Computed values

Within r2SCAN, tetragonal Sr2CoZnN [P4/mmm, no. 123] is found to have a largest on-site spin moment (sphere-integrated) of 1.33 Bohr magnetons.

Sr2FeO3F [P4/nmm] was studied in r²SCAN+U, where its largest on-site spin moment (sphere-integrated) equals 3.78 Bohr magnetons.

Ti3V3Pd2 [Pmm2] was studied in r2SCAN, where its largest on-site spin moment (sphere-integrated) equals 1.09 Bohr magnetons.

Within r2SCAN, tetragonal Ca3NpN4 [I4/mmm, no. 139] is found to have a largest on-site spin moment (sphere-integrated) of 1.04 Bohr magnetons.

Within r²SCAN+U, orthorhombic perovskite potassium manganese trifluoride [Pnma, no. 62] is found to have a largest on-site spin moment (sphere-integrated) of 4.24 Bohr magnetons, a mean spin-splitting energy over the uppermost 1 eV of the occupied bands of 0.001 eV, an avg. spin splitting (CBM to CBM + 1 eV) of 0.002 eV and an energy by which the best altermagnetic configuration is favored over the best non-altermagnetic one of 4.7 meV per magnetic atom. Experiment gives KMnF3 (Pnma) an ordered moment of 4.8 μB (for Mn, 10 K, neutron powder diffraction).

Within r²SCAN+U, tetragonal RbCeTa2O7 [P4/mmm, no. 123] is found to have a largest on-site spin moment (sphere-integrated) of 0.96 Bohr magnetons.

monoclinic FeAu3O6 [C2/m, no. 12] was studied in r²SCAN+U, where its largest on-site spin moment (sphere-integrated) equals 3.95 Bohr magnetons.

Within r2SCAN, orthorhombic SrCa2RhO5 [Immm, no. 71] is found to have a largest on-site spin moment (sphere-integrated) of 0.40 Bohr magnetons.